CrFePd6 (I4mm), uniaxial strain ∥ [110]: +0.75%; LDA (remark: doubtful: the cells may be in different spin or electronic states, so their differences needn't come from the stated change); total magnetic moment per atom 0.33 μ_B/atom
RuCoSnAl (P4mm), +1% biaxial strain in the (001) plane; r2SCAN; total magnetic moment per atom 0.15 μ_B/atom
V2BiO6 (P42/mnm); PBE+U; total magnetic moment per atom 0.11 μ_B/atom
CrTaNbC3 (P3m1); LDA; total magnetic moment per atom 0.22 μ_B/atom
Co21Ga2B6 (Fm-3m); PBE; total magnetic moment per atom 0.72 μ_B/atom
Ni9Al2Ge (P4/mmm), +2.25% biaxial strain in the (100) plane; r2SCAN; total magnetic moment per atom 0.18 μ_B/atom
MnNiP (P-62m); PBE; total magnetic moment per atom 0.79 μ_B/atom
Pb2TiTaO6 (P4/mmm), uniaxial strain ∥ [100]: +1%; PBEsol (remark: doubtful); total magnetic moment per atom 0.06 μ_B/atom
manganese telluride (P63/mmc), P = 0.5 GPa; PBEsol; total magnetic moment per atom 0.00 μ_B/atom
CoZnRhO4 (P4122); PBE+U; total magnetic moment per atom 0.29 μ_B/atom
Fe2GaO4 (Imma); WC; total magnetic moment per atom 0.07 μ_B/atom; vs experiment: Fe2GaO4 (spinel, Fd-3m): saturation moment per atom 0.667 μB (slowly cooled)
TiVHfS6, two-dimensional crystal; r2SCAN+rVV10; total magnetic moment per atom 0.11 μ_B/atom
RhCu (P-6m2), -2% biaxial strain in the (0001) plane; PBEsol (remark: doubtful); total magnetic moment per atom 0.00 μ_B/atom
FeCo2Pd (Pmm2); LDA (VWN); total magnetic moment per atom 1.55 μ_B/atom
Fe4CoPt2Ni (Cm), ε_biax = -1.5% in the (001) plane; optB88-vdW; total magnetic moment per atom 1.65 μ_B/atom
C14 ZrMn2 (P63/mmc), magnetic ordering: ferromagnetic; vdW-DF-cx; total magnetic moment per atom 0.33 μ_B/atom
BaCoF4 (Cmc21); PBEsol; total magnetic moment per atom 0.50 μ_B/atom
FeCoPtNi (Pmmm); rSCAN; total magnetic moment per atom 1.49 μ_B/atom; vs experiment: FeCoPtNi (alloy, Fm-3m): saturation moment per atom 1.452 μB (50 K, isothermal magnetization)
Mn2CoSn (F-43m); LDA; total magnetic moment per atom 1.71 μ_B/atom; vs experiment: saturation moment per atom 0.745 μB (polycrystal, 5 K, SQUID)
LiMn3Co4O12 (Im-3); PBE+U; total magnetic moment per atom 0.90 μ_B/atom
VWO5 (Pmn21), +1.2% biaxial strain in the (001) plane; LDA; total magnetic moment per atom 0.13 μ_B/atom
CoFePt2Ni4 (Pmmm); LDA; total magnetic moment per atom 0.94 μ_B/atom
KCr3O8 (C2/m), +2% uniaxial strain along [001], other dimensions held; PBEsol; total magnetic moment per atom 0.25 μ_B/atom
NaLi4VO4 (Pmmn); r2SCAN; total magnetic moment per atom 0.20 μ_B/atom
Ni3Pd (Cmmm); PBE; total magnetic moment per atom 0.52 μ_B/atom; vs experiment: Ni0.75Pd0.25 (alloy, Fm-3m): saturation moment per atom 0.59 μB
Li2Mn3C2 (Pbam); PBE; total magnetic moment per atom 0.56 μ_B/atom
CoAg (Cmmm); PBEsol; total magnetic moment per atom 0.89 μ_B/atom
CaCu5-type LaCo5 (P6/mmm), ε_biax = -1% in the (0001) plane; LDA; total magnetic moment per atom 1.10 μ_B/atom; vs experiment: unstrained LaCo5 (CaCu5 type, P6/mmm): saturation moment per atom 1.18 μB
CuCoNi (I4mm); PBEsol; total magnetic moment per atom 0.72 μ_B/atom
Sr8CaEuSi6 (I4/m); PBE+U; total magnetic moment per atom 0.46 μ_B/atom
Ge2MoCrTe6, two-dimensional crystal; r2SCAN; total magnetic moment per atom 0.60 μ_B/atom
Mn2ZnTe3 (P-3m1), uniaxial strain ∥ [0001]: -1%; LDA; total magnetic moment per atom 1.23 μ_B/atom